formula  symmetry  system  theory  remark  result  measured
zirconium nitride (ZrN)  P6$_{3}$/mmc, No. 194  point defect N$_{\mathrm{i}}^{0}$, 36-atom cell, Zr-rich  MACE-MPA-0 (machine-learned potential)  -  formation energy 6.16 eV  -
B2 N1 P1  R3m, No. 160  -  HSE06 hybrid DFT  -  theoretical widest DOS gap near the Fermi level E$_{F}$ 1.180 eV; theoretical occupied-unoccupied gap 1.180 eV  -
μ-Fe$_{7}$Mo$_{6}$  -  -  r2SCAN meta-GGA  -  DOS within ~0.4 eV of E$_{F}$ 0.945 states/eV per atom; spin polarization near the Fermi level -0.88 %; largest atomic spin magnetic moment 2.736 μ_B  -
zinc-blende indium phosphide  -  -  GGA-PBEsol  -  volume 25.3 Å3/atom  volume 25.27 Å³/atom (diffraction)
Be1 P2 Sn1  -  film, in (110) orientation,, about 10 Å thick (on the ordered crystal's own axes)  GGA-PBEsol  -  unit-cell edge length a 7.598 angstrom; lattice constant b 10.82 angstrom; ⟨d$_{NN}$⟩ 2.232 angstrom; geometric thickness (center to center of the outermost atoms) 8.139 angstrom  -
Al1 Sb2 Sc1  R3m, No. 160  -  GGA-PBE  -  unit-cell edge length a 4.467 angstrom; lattice constant c 23.04 angstrom; density 3.946 g/cm^3; ⟨d$_{NN}$⟩ 2.741 angstrom; smallest interatomic separation 2.703 angstrom  -
MgCd4Se3Te2  R3m  (11-20) surface, 4.4 Å film  GGA-PBEsol  -  EA 3.59 eV  -
Al1 As2 B1  I2$_{1}$2$_{1}$2$_{1}$, No. 24  point defect V$_{\mathrm{As}}^{0}$ (site 3 of 3), 32-atom cell  mBJ  -  total spin magnetic moment of the cell 1 μ_B; largest atomic spin magnetic moment 0.172 μ_B  -
aluminum chloride AlCl₃  C2/m  -  HSE06@PBE  -  theoretical smallest valence-to-conduction band gap at the same k-point 6.719 eV  -
zirconium titanate (ZrTiO$_{4}$)  P2/c, No. 13  (001) surface, 10.3 Å film  vdW-DF-C09  -  EA 3.73 eV  -
Ge2 N2 O1  Cmc2$_{1}$, No. 36  (010) surface, 11.7 Å film  HSE06@PBE  -  IP 7.51 eV  -
Ag3CuSn2  Immm  -  r2SCAN meta-GGA  -  theoretical electronic band gap 0.00 eV  -
As1 Ga1 In1 P1  P3m1, No. 156  (11$\bar{2}$0) surface, 4.1 Å film  PET-OMat-S (machine-learned potential)  -  E$_{surf}$ 0.42 J/m²  -
Al1 In1 O4 Zn1  R3m, No. 160  (11$\bar{2}$0) surface, 6.6 Å film  GGA-PBE  -  IP 6.23 eV  -
As1 Cd1 Co1  P4/nmm, No. 129  point defect V$_{\mathrm{As}}^{0}$, 24-atom cell  GGA-PBEsol  -  DOS within ~0.4 eV of E$_{F}$ 0.708 states/eV per atom; spin polarization near the Fermi level -1.23 %; total spin magnetic moment of the cell 4.518 μ_B; largest atomic spin magnetic moment 0.634 μ_B  -
Pt3 Ta1  Pmmn, No. 59  -  DFT-LDA  -  DOS within ~0.4 eV of E$_{F}$ 0.548 states/eV per atom  -
Mo3 Te8 Zr1  Pm, No. 6  -  r2SCAN+rVV10  -  DOS within ~0.4 eV of E$_{F}$ 0.460 states/eV per atom  -
ZrNiSi2  Pmn21  -  GGA-PBE  without LO-TO splitting  top zone-centre optical mode 395 cm-1  -
Ge1 Si1  Iba2, No. 45  (100) surface, 6.8 Å film, hydrogen-capped  DFT-LDA  doubtful: it includes the strain energy of another functional's geometry  γ (relative to bulk and molecular H$_{2}$) 0.138 J/m²  -
Ag1 Pt1  P4/mmm, No. 123  -  PET-OMAD-S (machine-learned potential)  -  compression modulus 181 GPa  -
C15 HfW$_{2}$  Fd$\bar{3}$m, No. 227  point defect Sc$_{\mathrm{Hf}}$, 1 in 8  r2SCAN meta-GGA  -  DOS within ~0.4 eV of E$_{F}$ 0.459 states/eV per atom  -
RuC2  Pmmn  -  r2SCAN+rVV10  doubtful: it includes the strain energy of another functional's geometry  heat of formation 0.50 eV/atom  -
alpha-cristobalite SiO2  P43212  (001) surface, 7.1 Å film  HSE06@PBE  -  IP 9.50 eV  SiO2 (amorphous): ionisation energy 9.4 eV
Mg4 O5 Zn1  C2/m, No. 12  point defect Cl$_{\mathrm{O}}$ (next to 4 Mg and 2 Zn), 1 in 15  rSCAN  -  theoretical widest DOS gap near the Fermi level E$_{F}$ 3.573 eV; theoretical occupied-unoccupied gap 0.000 eV  -
B4 Sc1 Ta1  Pmmm, No. 47  point defect V$_{\mathrm{B}}^{0}$ (site 2 of 2), 24-atom cell  GGA-PBEsol  -  mean outward displacement of first-shell atoms from the defect site 0.046 angstrom; maximum displacement of a host atom from its unrelaxed position 0.071 angstrom  -
SiGe3O8  P3m1  -  rSCAN  doubtful: it includes the strain energy of another functional's geometry  heat of formation -1.96 eV/atom  -
Al1 Au1 Ga1  P4mm, No. 99  -  MACE-MPA-0 (machine-learned potential)  -  compression modulus 69 GPa  -
Ge1 Si2  P$\bar{3}$m1, No. 164  under +1% of biaxial strain in the (0001) plane ({111} on the underlying cubic axes)  DFT-LDA  -  theoretical widest DOS gap near the Fermi level E$_{F}$ 0.430 eV; theoretical occupied-unoccupied gap 0.430 eV  -
Ag2InGaSe4  I-4  (100) surface, 6.0 Å film  r2SCAN meta-GGA  -  EA 4.78 eV  -
tin monosulfide (SnS)  Pnma, No. 62  (010) surface, 8.1 Å film  GGA-PBEsol  -  E$_{surf}$ 0.43 J/m²  -
Ge2 Si3 Sn1  P3m1, No. 156  point defect O$_{\mathrm{Ge}}$ (next to 3 Ge and 1 Si), 1 in 8  HSE06 hybrid DFT  -  theoretical widest DOS gap near the Fermi level E$_{F}$ 0.696 eV; theoretical occupied-unoccupied gap 0.696 eV  -
orthorhombic Ag2SO4  Fddd  (001) surface, 12.3 Å film  MACE-MPA-0 (machine-learned potential)  -  E$_{surf}$ 0.28 J/m²  -